Computed values

crystal & symmetry & case & method & remark & result & experimental value \\
\hline
Ge1 N2 O1 Si1(010) slab & Cm & 9.0 Å film & DFT-PBE & - & theoretical direct gap E_g,dir 1.904 eV & - \\
ordered PbSnSe2.5S0.5 & - & two-dimensional (2D) nanosheet & rev-vdW-DF2 & - & ⟨d_NN⟩ 2.751 Å; thickness between the outermost atoms 7.349 Å; a-axis length 3.968 Å; unit-cell parameter b 6.869 Å; average nearest-neighbor distance around Se (CN = 3) 2.789 Å; average nearest-neighbor distance around S (CN = 3) 2.689 Å & - \\
ordered Ga0.8Al0.2As(100) slab & I-4 & 13.5 Å film & PBE+D4 & - & EA 4.07 eV & - \\
Al2 Hg1 Se4 & C2 & Sn dopant on an Al site (site 2 of 2), under +3% of biaxial strain in the (110) plane, 10% Sn & DFT-PBE & doubtful & net μ_spin per cell 0.906 μ_B; largest local magnetic moment (spin contribution) 0.144 μ_B & - \\
B1 La1 N1 Ni1 & P4/nmm & - & DFT-PBE & - & E_f -0.94 eV atom⁻¹ & - \\
B20 cobalt monosilicide(001) slab & - & 8.8 Å film & SevenNet-l3i5 (machine-learned potential) & - & E_surf 1.56 J m-2 & - \\
Tc & Fm-3m & (001) surface, 15.5 Å film & PBE+rVV10L & - & D(E) averaged from about 0.2 eV below to about 0.2 eV above E_F 1.161 states/eV per atom & - \\
ordered Si0.5Ge1.5N2O & P1 & - & DFT-PBEsol & - & average nearest-neighbor distance around Si (CN = 4) 1.709 Å & - \\
ordered CdS0.5Se0.5(100) slab & Pmn21 & 8.3 Å film & HSE06@PBE & - & ionization energy 6.52 eV & - \\
ordered In0.75Ga0.25P0.5As0.5 & Pm & neutral In on the Ga site, 32-atom cell & DFT-HSE06 & - & theoretical width of the largest electronic gap close to E_F 0.879 eV; theoretical ε(lowest unoccupied) − ε(highest occupied) 0.879 eV & - \\
FeSi-type ruthenium monosilicide(001) slab & - & 7.1 Å film & DFT-PBEsol & - & workfunction 4.78 eV & - \\
Au2O3 (digold trioxide) & Fdd2 & (010) facet, 9.6 Å film & BLYP & - & EA 6.10 eV & - \\
C1 N2 Nb2 W1(11-20) slab & P3m1 & 8.8 Å film & DFT-r2SCAN & - & D(E) averaged from about 0.2 eV below to about 0.2 eV above E_F 0.492 states/eV per atom & - \\
ordered Ga0.75Al0.25P0.5As0.5 & Pm & Si dopant on a Ga site (site 3 of 3), under +1.6% of biaxial strain in the (001) plane (on the ordered crystal's own axes), 8.33% Si & DFT (LDA) & - & theoretical width of the largest electronic gap close to E_F 0.621 eV; theoretical ε(lowest unoccupied) − ε(highest occupied) 0.000 eV & - \\
Pb1 Sn1 Te2(110) slab & P4/mmm & 9.6 Å film & DFT-PBEsol & - & theoretical band-gap energy 0.24 eV & - \\
BN (boron nitride) & P-6m2 & two-dimensional (2D) nanosheet, 3 layers & DFT-HSE06 & - & theoretical band-gap energy 5.77 eV & BN (P-6m2): optical gap 5.83 eV (film, 1 layer, UV-vis absorption) \\
Al1 In1 O3 & R3c & - & SevenNet-0 (machine-learned potential) & - & G_Hill 81.35 GPa; Young's modulus (Voigt–Reuss–Hill average) 208.9 GPa; stiffness matrix element C11 325.4 GPa; stiffness matrix element C12 140.4 GPa; stiffness matrix element C13 86.78 GPa; stiffness matrix element C33 218.6 GPa & - \\
ScAlO3 (scandium aluminate) & R3c & (11-20) facet, 10.1 Å film & DFT-PBE & - & theoretical band-gap energy 3.89 eV & - \\
Co2 Mo1 Si2 V1(100) slab & Pmn21 & 7.1 Å film & MACE-MPA-0 (machine-learned potential) & - & E_surf 2.81 J m-2 & - \\
NiSb2 & Pnnm & Bi substituting for Sb, 1 in 16 & PET-OMAD-S (machine-learned potential) & - & energy of substitution 0.31 eV & - \\
Ca1 Ga2 P2(11-20) slab & P63/mmc & 7.7 Å film & DFT-PBE & - & ionization energy 3.67 eV & - \\
Cl5 Cs2 F1 Pt1 & I4mm & - & DFT-PBEsol & - & isotropic aggregate V_S 1.239 km/s; elastic Debye temperature θ_D 134.2 K & - \\
epsilon-dititanium nitride(001) slab & - & 7.5 Å film & DFT-PBE & doubtful: it includes the strain energy of another functional's geometry & E_surf 2.71 J m-2 & - \\
fergusonite yttrium niobate & C2/c & neutral O vacancy (4-fold site), 24-atom cell, from the pure elements & SevenNet-0+D3(BJ) (machine-learned potential) & - & defect formation energy 6.21 eV & - \\
ordered Cd0.4Hg0.6Se0.4Te0.6 & Imm2 & - & DFT-PBEsol & doubtful & G_Hill 13.93 GPa; Young's modulus (Voigt–Reuss–Hill average) 37.85 GPa; Hill-averaged Poisson ratio 0.359; longitudinal acoustic velocity (polycrystalline average) 2.994 km/s; isotropic aggregate V_S 1.404 km/s; elastic Debye temperature θ_D 148.0 K & - \\
BaSr4O5 & Immm & (010) surface, 10.4 Å film & DFT-PBE & - & ionization energy 3.45 eV & - \\
Ag1 Li6 Zn1 & R-3m & neutral Li on the Ag site, 32-atom cell, from the pure elements & DFT-PBE & doubtful: it includes the strain energy of another functional's geometry & defect formation energy 0.75 eV & - \\
ordered HgS0.5Se0.5 & P3m1 & neutral S self-interstitial, 36-atom cell, from the pure elements & PET-MAD-S 1.6 (machine-learned potential) & - & defect formation energy 0.88 eV & - \\
Cu1 Fe1(110) slab & P4/mmm & 7.0 Å film & LDA (VWN) & - & magnetic moment per atom 1.34 μB/atom & - \\
Ga2TeSe & P-6m2 & Sb substituting for Te, 1 in 8 & PBE+D3(BJ) & - & a-axis length 3.931 Å; lattice parameter c 16.23 Å; average distance from the dopant site to its 3 nearest neighbors 2.620 Å; per-atom volume change ΔV/V_0 -1.028 % & - \\
Mg4S3Te & P3m1 & - & HSE06@PBE & - & theoretical band-gap energy 2.17 eV & - \\
zinc-blende ZnO(110) slab & - & 9.7 Å film & SevenNet-l3i5 (machine-learned potential) & - & E_surf 0.89 J m-2 & - \\